DFT results

crystal & symmetry & case & experimental value & method & remark & result \\
\hline
HfZrN2 & P4/mmm & - & - & rev-vdW-DF2 & - & frequency of the lowest Γ-point optical mode (negative values denote imaginary frequencies) 174.6 cm^-1 \\
As1 B4 Ga1 P4 & R3m & - & - & r²SCAN & - & formation energy -0.26 eV atom⁻¹ \\
Ba1 Fe2 S3 & Cmcm & under uniaxial strain of -0.75% in the [100] direction & unstrained Ba1 Fe2 S3 (Cmcm): band gap 0.16 eV (Arrhenius fit of resistivity) & GGA-PBE & doubtful & calculated band-gap energy 0.00 eV \\
alpha-BeCl2 & Ibam & +1.2% biaxial strain in the (001) plane & - & PBEsol+D3 & - & conduction-band effective mass 0.38 mₑ \\
ordered W$_{0.6}$Mo$_{0.4}$Si$_2$ & Fmmm & under uniaxial strain of +4.5% in the [100] direction & - & PET-MAD-S 1.6 (machine-learned potential) & - & V/N 13.8 A^3/atom \\
Ge1 O8 Si1 Sn2 & Cmm2 & biaxial ε$_∥$ = +3%, (010) plane & - & rigid-ion Morse (force field) & without LO-TO splitting & maximum zone-center phonon frequency (no LO-TO splitting) 924 cm^-1 \\
SnSe2 & - & sheet, -1.2% uniaxial strain in its plane, at right angles to a shortest lattice vector & - & GGA-PBE & - & ⟨d$_{NN}$⟩ 2.729 Å; thickness d from the bottommost to the topmost atom 3.204 Å; shortest Se–neighbor distance in the first coordination shell 2.729 Å; longest Se–X distance (X = first-shell neighbor) 2.746 Å; in-plane strain perpendicular to the loading direction 0.309 % \\
KNbO3 & P4mm & -2.25% uniaxial strain along [110], other dimensions held & - & DFT-LDA & doubtful & conduction-band effective mass 0.39 mₑ \\